Simulation summary

According to r2SCAN+D3(BJ), NbMoSe₄ (R3m, no. 160) has a volume per atom of 21.1 Å³/atom.
According to DFT (r2SCAN), Pd₅SnPb (P4/mmm, no. 123) has a volume per atom of 17.9 Å³/atom.
According to DFT (r2SCAN), HfTiCu (Cmmm) has a volume per atom of 16.9 Å³/atom.
According to DFT (r2SCAN), Ta₂Ir₅RuGe₄ (I4/mmm, no. 139) (+1.6% biaxial strain in the (001) plane) has a volume per atom of 14.9 Å³/atom.
According to AM05, TaCoPtAl₅ (Pmm2, no. 25) has a volume per atom of 14.3 Å³/atom.
At the PET-OMat-S (machine-learned potential) level, CaHF (P4₂22, no. 93) shows a volume per atom of 13.8 Å³/atom.
According to hybrid DFT (HSE06), Fr₃YLu₂S₆ (C2/m, no. 12) (at 4 GPa) has a volume per atom of 27.0 Å³/atom.
At the DFT-PBEsol level, MnFeCo4Ga2 (R3m) (+3.6% biaxial strain in the (11-20) plane) shows a volume per atom of 11.7 Å³/atom.
According to SevenNet-0 (machine-learned potential), MnWC₂ (P6₃/mmc, no. 194) has a volume per atom of 9.8 Å³/atom.
According to SevenNet-0+D3(BJ) (machine-learned potential), CuS₂C₂O₆F₆ (P1̄, no. 2) (-0.5% uniaxial strain along [010]) has a volume per atom of 12.7 Å³/atom. In the lab, unstrained CuS2C2O6F6 (P-1) shows a volume of 13.02 Å³/atom (diffraction).
At the r2SCAN+D3(BJ) level, Hf₂ZrSe₄Te₂ (Cm, no. 8) (at 8 GPa) shows a volume per atom of 23.1 Å³/atom.
At the MACE-MPA-0 (machine-learned potential) level, CaRuPb₂O₆ (R3̄, no. 148) (R-3 order with 50% unlike pairs) shows a volume per atom of 14.7 Å³/atom.
According to PET-MAD-S 1.6 (machine-learned potential), Ga₃Al₂AsNP₃ (C222₁, no. 20) has a volume per atom of 18.4 Å³/atom.
At the r2SCAN+D3(BJ) level, C₂H₉N₄O₄As (Cc, no. 9) shows a volume per atom of 9.1 Å³/atom.
At the PET-MAD-S 1.6+D3(BJ) (machine-learned potential) level, C6Br6 (P21/c) shows a volume per atom of 21.6 Å³/atom.
According to DFT (LDA), C₃I₃Sb₃ (R3̄c, no. 167) (at 3 GPa) has a volume per atom of 27.5 Å³/atom.